Formula  Symmetry  Functional  Remark  Volume [Å^3/atom]  expt.
GaCl2  Pnna, no. 52  PET-MAD-S 1.6 (machine-learned potential)  -  27.8  volume 27.92 Å³/atom (diffraction)
TiSn2SiO8  C2/m, no. 12  optB88-vdW  -  11.0  -
Ni2Cu3Ag  Amm2  DFT-PBE  -  12.5  -
ZrHf2TaNbN5  Imm2, no. 44  PET-MAD-S 1.6 (machine-learned potential)  -  11.4  -
Ba2TiTaO6  P4/mmm  DFT-r2SCAN  -  13.3  -
corundum-type Ti2O3  -  DFT-PBE  -  10.5  volume 10.53 Å³/atom (diffraction)
LaPO4  I41/amd  DFT-PBEsol  -  13.6  LaPO4 (P21/c): volume 12.74 Å³/atom (diffraction)
HfTa2Si6  C222, no. 21  DFT-PBEsol  -  14.7  -
Be2GaTi3  P-3m1, no. 164  DFT-PBEsol  -  13.4  -
BaSr3Mn4O12  P-6m2, no. 187  SevenNet-l3i5 (machine-learned potential)  not the ground state  12.6  -
Ba2SnPbHf4O12  Pmm2, no. 25  MACE-MPA-0 (machine-learned potential)  -  14.8  -
Tl2As2TiS6  P-3, no. 147  MACE-MPA-0 (machine-learned potential)  -  25.6  -
TiCo6Si6  P6/mmm, no. 191  DFT-PBE  -  11.7  -
delafossite PdCoO2  -  DFT-PBE  -  10.6  -
Ca2InN  Cmcm  PET-OMAD-S (machine-learned potential)  -  21.4  volume 22.16 Å³/atom (diffraction)
BaNbSbO6  P312  MACE-MPA-0 (machine-learned potential)  -  16.5  -
CdCoTe2  R3m  DFT (LDA)  not the ground state  27.5  -
GaAl3PSb3  Amm2, no. 38  PBE+D4  -  26.6  -
Cd3SeTe2  P3m1, no. 156  PET-MAD-S 1.6 (machine-learned potential)  -  33.1  -
L12 PtNi3  Pm-3m  EAM (force field)  -  11.4  -
rutile VO2  -  CHGNet 0.3.0 (machine-learned potential)  doubtful: it relaxed to a cell whose proportions differ from the given one's by over 8%  10.3  volume 9.77 Å³/atom (diffraction)
MgZnSi2P4  P21  SevenNet-l3i5 (machine-learned potential)  -  20.4  -
La2SO6  C2/c, no. 15  DFT-PBE  -  14.0  -
Hf  Fm-3m, no. 225  DFT-PBEsol  -  21.7  Hf (P63/mmc): volume 22.38 Å³/atom (diffraction)
CaAl2Si2  P-3m1, no. 164  DFT-PBEsol  -  20.7  volume 21.11 Å³/atom (diffraction)
AgBiS2  R-3m, no. 166  PET-OMat-S (machine-learned potential)  -  22.6  AgBiS2 (P-3m1): volume 22.79 Å³/atom (diffraction)
Al2InGa2P3As2  Cm, no. 8  DFT-PBE  -  22.9  -
Ge2AsP  Cm  PBE+D3(BJ)  -  21.3  -
CsCd4As3  R-3m  DFT-PBEsol  -  27.3  CsCd4As3 (P4/mmm): volume 27.29 Å³/atom (200 K, diffraction)
MgZr2TiBi2  Immm, no. 71  PET-MAD-S 1.6 (machine-learned potential)  -  22.8  -
3C-Ag  -  CHGNet 0.3.0 (machine-learned potential)  -  18.0  volume 17.05 Å³/atom (293 K, diffraction)
beta-Sn3N4  P63/m, no. 176  MACE-MPA-0 (machine-learned potential)  -  17.1  -